Calculated properties

* Pb2SnSiO6 (R-3): SevenNet-0 (machine-learned potential) atomic volume 12.0 Å^3/atom
* Rb2SnF6 (P-3m1): PET-MAD-S 1.6 (machine-learned potential) atomic volume 16.8 Å^3/atom
* Ta4Nb2N3 (C2/m): PET-OMAD-S (machine-learned potential) atomic volume 13.1 Å^3/atom
* Cu4Zn2HfTiSe8 (C2): GGA-PBE atomic volume 23.3 Å^3/atom
* Al4AsSb3 (R3m): GGA-PBEsol atomic volume 27.5 Å^3/atom
* In3Ga2Al3N8 (Cm): PET-OMat-S (machine-learned potential) atomic volume 12.8 Å^3/atom
* WC (P63mc): GGA-PBE atomic volume 12.7 Å^3/atom; vs lab value: WC (P-6m2): volume 10.32 Å³/atom (diffraction)
* beta-LiPb (Pm-3m): GGA-PBEsol atomic volume 21.5 Å^3/atom; vs lab value: volume 21.84 Å³/atom (diffraction)
* SnSiGe2O8 (P2): GGA-PBEsol atomic volume 9.5 Å^3/atom
* B2 MgAg (Pm-3m): r2SCAN meta-GGA atomic volume 18.0 Å^3/atom; vs lab value: volume 18.00 Å³/atom (diffraction)
* Cs4I3Br (Im-3m): AM05 atomic volume 46.4 Å^3/atom
* PbCdSSe (R3m): PET-MAD-S 1.6 (machine-learned potential) atomic volume 24.9 Å^3/atom
* SnSi3Ge2N8 (Pm): MACE-MPA-0+D3(BJ) (machine-learned potential) atomic volume 11.9 Å^3/atom
* alpha-PbO2-type SnO2 (Pbcn): MACE-MPA-0 (machine-learned potential) atomic volume 12.3 Å^3/atom; vs lab value: SnO2 (P42/mnm): volume 11.91 Å³/atom (diffraction)
* Sn2GeSeTe2 (P3m1): r2SCAN meta-GGA atomic volume 29.7 Å^3/atom
* Na2HgO2 (I4/mmm): MACE-MPA-0 (machine-learned potential) atomic volume 16.4 Å^3/atom; vs lab value: volume 15.58 Å³/atom (diffraction)